First-principles data

At the rVV10 level, ordered GaTe0.75S0.25 in Cm shows a formation energy of -0.40 eV per atom.
At the DFT (LDA) level, the (110) surface plane of GaP (5.8 Å film) shows a surface energy of 1.04 J/m². Measurements on it find a surface energy of 1.9 J/m² (zinc-blende, (110) face).
According to PET-OMat-S (machine-learned potential), Zn-site Hg (Hg(Zn)) in Al3Zn2 in C2/m (1 in 14) has a substitution energy of 0.51 eV.
According to DFT-PBE, the (110) surface plane of Pd2TiZn in P4/mmm (9.1 Å film) has a work function of 3.96 eV.
According to DFT-r2SCAN, CNNb4 in P21/m has a mean distance from Nb to its 3 nearest neighbours of 2.183 Å.
At the DFT-r2SCAN level, N-site F (F(N)) in BLaNNi in P4/nmm (25% F) shows a density of states within about 0.4 eV of the Fermi level of 0.441 states/eV per atom.
At the HSE06+D3(BJ) level, Ge-site B (B(Ge)) in ordered ThSi0.5Ge0.5O4 in I-4m2 (1 in 4) shows a calculated widest gap near the Fermi level of 4.803 eV, a calculated gap between filled and empty levels of 1.165 eV, a net spin moment of the cell of 1 μB and a largest spin moment on one atom of 0.185 μB.
At the DFT-PBE level, RuNi in R-3m shows a lattice constant a of 2.619 Å, a lattice constant c of 12.62 Å, a density of 10.62 g/cm³, a mean distance to the nearest neighbour of 2.590 Å and a shortest distance between two atoms of 2.590 Å.
According to SevenNet-l3i5 (machine-learned potential), Tl2Ga2TeSe3 in Fmm2 has a highest zone-centre vibration of the computed cell of 244.6 cm⁻¹ and an energy of mixing from TlGaTe2 and TlGaSe2 in the I4/mcm structure of 2.999 meV/atom.
According to DFT (LDA), ordered Pd3Zn0.5Hg0.5 in P-6m2 (remark: doubtful) has a density of states within about 0.4 eV of the Fermi level of 0.804 states/eV per atom.
According to DFT-PBE, the (110) surface plane of HfSiTa in Fmmm (8.9 Å film) has a work function of 3.80 eV.
At the DFT-PBEsol level, an ultrathin sheet of Bi3S2SbTe4 (remark: doubtful) shows an electron affinity of 4.44 eV.
According to PW91, Cd2Zn2Te3Se in R3m has a hole mass (harmonic mean over directions) of 0.161 m_e.
At the DFT (LDA) level, M'-O4TaY in P2/c shows a calculated smallest direct gap of 4.273 eV. When O4TaY (C2/c) is measured, the band gap is 5.0 eV (transmittance).
At the WC level, Ge-site Si (Si(Ge)) (site 1 of 3) in Fe6Ge6Ti in P6/mmm (16.7% Si) shows a density of states within about 0.4 eV of the Fermi level of 0.862 states/eV per atom, a spin polarisation near the Fermi level of -16.64 %, a net spin moment of the cell of 11.19 μB and a largest spin moment on one atom of 1.875 μB.
At the DFT-PBE level, the (100) surface plane of SiTi in Cmmm (14.5 Å film) shows a density of states within about 0.2 eV of the Fermi level of 0.638 states/eV per atom.